Calculated properties

With PBEsol, we obtain for MgSeTeZn [#25] a hole effective mass (harmonic mean over directions) of 0.309 mₑ, a G$_{VRH}$ of 17.83 GPa, an isotropic Young's modulus in the Voigt–Reuss–Hill (VRH) scheme of 47.65 GPa, a ν$_H$ of 0.336 and a longitudinal sound velocity v$_l$ (polycrystalline) of 4.001 km s⁻¹.

With r²SCAN, we obtain for Al$_2$AsIn$_3$Sb$_4$ [#44] a crystal density of 5.087 g cm⁻³, a nearest-neighbor distance averaged over all atoms of 2.695 angstrom, a unit-cell edge length a of 4.452 angstrom, a lattice constant b of 4.471 angstrom, a unit-cell edge length c of 31.50 angstrom and an average Sb-site bond length (4 nearest neighbors) of 2.761 angstrom.

When C12H8O2S (C2/c) is measured, the volume is 10.61 Å³/atom (173 K, diffraction). Calculations on C$_{12}$H$_8$O$_2$S [#15] with HSE06+D3 yield a V/N of 10.5 A^3/atom.

Calculations on Sc4PtNi2Al [R-3m] with r2SCAN+rVV10 yield a ΔE$_f$ of -0.69 eV per atom.

With PBEsol, we obtain for Ru5Co3 [Im-3m] (remark: doubtful) a magnetic moment of 0.41 Bohr magnetons per atom.

With MACE-MPA-0 (machine-learned potential), we obtain for SrAg3Ga [I4mm] (remark: doubtful: it relaxed to a cell whose proportions differ from the given one's by over 8%) a ΔE$_f$ of -0.25 eV per atom.

With PBEsol, we obtain for Cu$_3$MnZn$_4$ [#123] (+1.5% biaxial strain in the (100) plane) an average DOS within approximately ±0.2 eV of the Fermi level of 0.348 states/eV per atom, a degree of spin polarisation around E$_F$ of -18.67 %, a largest atomic spin magnetic moment of 2.700 μ_B, a ΔE vs. the undeformed cell of 3.190 meV/atom and an avg. in-plane stress (+ = tension) of 2.792 GPa.

Calculations on AgAuNi$_8$Sn$_2$ [#156] with HSE06 yield a V/N of 13.1 A^3/atom.

Calculations on BiErZr [#129] (at 6 GPa) with PBEsol yield a V/N of 24.4 A^3/atom.

With PBEsol, we obtain for a 2D slab of As$_4$S$_3$Te$_3$ (-1.5% biaxial strain in its plane) (remark: doubtful) an electron affinity of 5.01 eV.

With PET-OMat-S (machine-learned potential), we obtain for TiVCu [Cmmm] a lowest Γ-point phonon frequency excluding acoustic modes (imaginary reported as negative) of 120.2 1/cm.

Calculations on MoSe$_2$Te$_2$Zr [#10] with PBEsol+SOC yield a magnetic moment of 0.00 Bohr magnetons per atom.

Calculations on Hf$_2$InMo [#123] with PBEsol yield a B$_0$ of 135 GPa.

Calculations on MnO$_4$Ti [#14] with PBEsol+DMFT yield a largest long-lived d-shell local moment in the paramagnetic state of 2.931 μ_B and a max. instantaneous d moment of 3.137 μ_B.

With LDA, we obtain for MgAsP [Pna21] a theoretical minimum direct band gap of 1.374 eV.

Experiment gives C14H14N4O4 (P-1) at ambient pressure a volume of 9.93 Å³/atom (298 K, diffraction). With HSE06+D3(BJ), we obtain for C$_{14}$H$_{14}$N$_4$O$_4$ [#2] (at 1 GPa) (remark: doubtful: the cell isn't fully relaxed) a V/N of 8.8 A^3/atom.

Calculations on CuFePb [#129] with PET-OMat-S (machine-learned potential) yield a G$_{VRH}$ of 27.61 GPa, an isotropic Young's modulus in the Voigt–Reuss–Hill (VRH) scheme of 73.38 GPa, an elastic stiffness c11 of 107.8 GPa, an elastic stiffness c12 of 86.46 GPa, an elastic stiffness c13 of 49.24 GPa and an elastic stiffness c33 of 82.28 GPa.

With LDA, we obtain for Cs$_2$I$_6$NaV [#164] (+4.5% shear strain between [1-100] and [0001]) (remark: doubtful: the average over energy may be far from the value at the Fermi level itself, and can even change the other way) an average DOS within approximately ±0.2 eV of the Fermi level of 0.734 states/eV per atom.

Calculations on Cd$_3$HgSSe$_3$ [#6] with HSE06 yield a strong optical absorption onset E$_{onset}$ at 10 μm⁻¹ of 2.885 eV, a R at 589 nm of 18.43 %, a refractive index n (λ = 589 nm) of 2.466, a k (589 nm) of 0.281, a refractive index n (λ = 193 nm) of 2.119 and a k (193 nm) of 1.221.

With PBE+U, we obtain for Co$_2$O$_3$Rb [#166] a V/N of 15.5 A^3/atom.

Calculations on CaCoNiGe2 [I-4m2] (-3% biaxial strain in the (001) plane, other dimensions held) with HSEsol yield a theoretical band gap E$_g$ of 0.00 eV.

Calculations on PbS$_2$Se$_2$W [#164] (on the lattice of SnWS2Se2) with rev-vdW-DF2 yield an average DOS within approximately ±0.2 eV of the Fermi level of 0.393 states/eV per atom.

With r²SCAN, we obtain for AgBaScSe$_3$ [#11] (+1.6% biaxial strain in the (001) plane, other dimensions held) an electron effective mass of 0.58 mₑ.

Calculations on CuAsN2 [Fdd2] (I-42d order) with HSE06 yield a median ħω of optical transitions of 6.152 eV.

Calculations on Cs2Rb2Mg4Sb3As [I4mm] (on the lattice of Cs2K2Mg4Sb3As) with PBEsol yield a hole effective mass (harmonic mean over directions) of 0.495 mₑ, a G$_{VRH}$ of 13.47 GPa, an isotropic Young's modulus in the Voigt–Reuss–Hill (VRH) scheme of 33.82 GPa, an elastic stiffness c11 of 54.88 GPa and an elastic stiffness c12 of 7.35 GPa.

With PET-OMat-S+D3(BJ) (machine-learned potential), we obtain for InScCl6 [C2] a G$_{VRH}$ of 7.93 GPa, an isotropic Young's modulus in the Voigt–Reuss–Hill (VRH) scheme of 20.24 GPa and a ν$_H$ of 0.276.

With r²SCAN, we obtain for Ba$_2$Se$_3$Sr$_2$Te [#47] (remark: doubtful) an electron effective mass of 0.40 mₑ.

In the lab, unstrained Ni2Si (Pnma) shows a band gap of 0 eV (metallic, no gap). With WC, we obtain for dinickel silicide [#194] (on the lattice of Pt2Si) a theoretical band gap E$_g$ of 0.00 eV.

Calculations on PtSe$_2$Te$_2$Ti [#156] (-1.5% uniaxial strain along [1-100]) with r2SCAN+D3(BJ) yield a unit-cell edge length a of 3.741 angstrom, a unit-cell edge length c of 12.03 angstrom, a crystal density of 7.402 g cm⁻³, a nearest-neighbor distance averaged over all atoms of 2.597 angstrom, a minimum first-shell distance around Ti of 2.548 angstrom and a longest Ti–neighbour distance in the first coordination sphere of 2.804 angstrom.

With r²SCAN, we obtain for RuSi2 [P4/mmm] an average DOS within approximately ±0.2 eV of the Fermi level of 0.268 states/eV per atom and a mean carrier speed at the Fermi energy of 4.550 10⁵ m/s.

With PET-OMAD-S (machine-learned potential), we obtain for C$_2$InSnTa$_4$ [#187] an elastic stiffness c44 of 91.59 GPa, a ν$_H$ of 0.313, a longitudinal sound velocity v$_l$ (polycrystalline) of 4.503 km s⁻¹, a shear sound speed (polycrystalline) of 2.348 km s⁻¹ and a Θ$_D$ (elastic) of 314.9 K.

With PBEsol, we obtain for Ca$_3$Po$_4$Sr [#221] (+1% biaxial strain in the (110) plane) a strong optical absorption onset E$_{onset}$ at 10 μm⁻¹ of 2.282 eV, a R at 589 nm of 32.60 %, a refractive index n (λ = 589 nm) of 3.638, a k (589 nm) of 0.284, a refractive index n (λ = 193 nm) of 1.052 and a k (193 nm) of 2.134.